| formula | symmetry | case | functional | remark | result | measured |
|---|---|---|---|---|---|---|
| antifluorite Be2Si | - | - | DFT (PBEsol) | - | formation energy 0.2 eV/atom | - |
| WRu2Cu | Fm-3m | - | revTPSS | - | volume 14 Å³/atom | - |
| ordered AlTe0.75S0.25 | Cm | - | r2SCAN+D3(BJ)-ATM | - | mean electronic relative permittivity 6.561; long-wavelength refractive index (mean over directions) 2.561 | - |
| Sc2RhPt | P4/mmm | - | hybrid DFT (HSE06) | - | bulk modulus 150 GPa | - |
| TiSe2I2 | C2/m | in the unit cell of ZrSe2I2 | rVV10 | - | lowest optical phonon at the zone centre (negative if imaginary) 42.86 cm⁻¹ | - |
| CsCl-type CsI | - | - | DFT (r2SCAN) | - | lattice constant a 4.614 Å; density 4.393 g/cm³; mean distance to the nearest neighbour 3.996 Å; shortest distance from Cs to its first shell of neighbours 3.996 Å; longest distance from Cs to its first shell of neighbours 3.996 Å | a = 4.57 Å (298 K), density = 4.51 g/cm³ (298 K, unactivated) |
| L12 AlCu3 | - | - | optB88-vdW | without LO-TO splitting | highest zone-center phonon 303 cm-1 | - |
| PtAg2Cu3 | P-6m2 | - | AM05 | - | theoretical band gap 0.0 eV | - |
| Pd4PtAg4 | I4/mmm | +2% axial strain along [001] at fixed cross-section | PBEsol+DMFT | - | largest lasting moment of a d shell in the paramagnet 0.038 μB; largest instantaneous moment of a d shell 0.643 μB; mass enhancement of the quasiparticles 1.046 | - |
| TaW5 | Cmmm | at 3 GPa | DFT (PBEsol) | - | density of states within about 0.2 eV of the Fermi level 0.377 states/eV per atom | - |
| ilmenite-type ZnSiO3 | R-3 | - | DFT (LDA) | - | volume 9 Å³/atom | ZnSiO3 (C2/c): volume = 11.05 Å³/atom (diffraction) |
| CuC2N2Te2 | P-1 | - | r2SCAN+D4 | - | density of states within about 0.2 eV of the Fermi level 0.113 states/eV per atom | - |
| Ca3Mg3Ge2O2 | Fmm2 | - | SG4 | - | volume 18 Å³/atom | - |
| PdSn2 | Pnnm | - | BEEF-vdW | - | density of states within about 0.2 eV of the Fermi level 0.446 states/eV per atom; shear modulus (Hill average) 20.30 GPa; Young's modulus (Hill average) 54.97 GPa; Poisson's ratio (Hill average) 0.354; longitudinal speed of sound in a polycrystal 3.369 km/s; transverse speed of sound in a polycrystal 1.601 km/s | - |
| Ca2Pt5AuAl4 | Cmmm | +0.75% uniaxial strain parallel to [001] | WC | doubtful | density of states within about 0.4 eV of the Fermi level 0.317 states/eV per atom | - |
| LaNiSi2 | R-3m | - | HISS | without LO-TO splitting | highest zone-center phonon 344 cm-1 | - |
| Na2LiPSe4 | I-4 | - | DFT (PBEsol) | - | hole mass (harmonic mean over directions) 0.872 m_e | - |
| GaAl2N3 | Imm2 | - | DFT (PBEsol) | without LO-TO splitting | highest zone-center phonon 715 cm-1 | - |
| InAlPAs | P3m1 | -4.5% uniaxial strain parallel to [1-100] | N12 | - | theoretical smallest direct gap 1.306 eV | - |
| LaAuSi | P6_3mc | - | DFT (PBEsol) | - | formation energy -0.9 eV/atom | - |
| Cu | - | -1% uniaxial strain parallel to [001] | DFT (r2SCAN) | - | resistivity from phonons at 300 K (in the basal plane) 1.674 μΩ cm; resistivity from phonons at 300 K (along c) 1.683 μΩ cm; electron-phonon coupling constant λ 0.126; electrons' mean free path at 300 K 40.69 nm | unstrained Cu (Fm-3m): resistivity = 1.68 μΩ cm (bulk), resistivity = 1.673 μΩ cm (bulk), electron–phonon coupling constant = 0.08 (femtosecond pump-probe reflectivity) |
| BeZnSe2 | R3m | +1% uniaxial strain parallel to [0001] | DFT (PBEsol) | - | energy relative to the unstrained cell 0.659 meV/atom; uniaxial stress, positive in tension 1.266 GPa | - |
| Mo2Ge3 | I4/mmm | - | DFT (PBEsol) | without LO-TO splitting | highest zone-center phonon 238 cm-1 | - |
| LiLaTe2 | R-3m | - | hybrid DFT (HSE06) | - | theoretical smallest direct gap 2.674 eV; hole mass (harmonic mean over directions) 0.580 m_e | - |
| K2NaBi | P63/mmc | -3% biaxial strain in the (0001) plane | hybrid DFT (HSE06) | - | lattice constant a 5.555 Å; lattice constant c 11.40 Å; density 3.381 g/cm³; mean distance to the nearest neighbour 3.458 Å; shortest distance from K to its first shell of neighbours 3.709 Å; longest distance from K to its first shell of neighbours 3.837 Å | - |
| Nb3B4 | Immm | - | WC | - | volume 10 Å³/atom | volume = 10.97 Å³/atom (diffraction) |
| VCo | Pm-3m | - | mTASK | - | density of states within about 0.2 eV of the Fermi level 0.444 states/eV per atom; mean Fermi velocity 3.071 10⁵ m/s; spin polarisation near the Fermi level 70.61 %; largest spin moment on one atom 1.637 μB | - |
| CsNa2ScCl6 | R3 | - | DFT (PBEsol) | doubtful | hole mass (harmonic mean over directions) 4.899 m_e | - |
| AgAu4Sn | F-43m | - | optB86b-vdW | - | density of states within about 0.2 eV of the Fermi level 0.564 states/eV per atom | - |
| Ba4Si2SeS7 | P1 | - | PBEsol+D3(BJ) | doubtful: it includes the strain energy of another functional's geometry | formation energy -1.9 eV/atom | - |
| KAlO2 | C2 | - | DFT (r2SCAN) | - | static dielectric constant 7 | - |
| Mg3Zn3S2Te2Se2 | Cm | - | hybrid DFT (HSE06) | doubtful | hole mass (harmonic mean over directions) 0.419 m_e | - |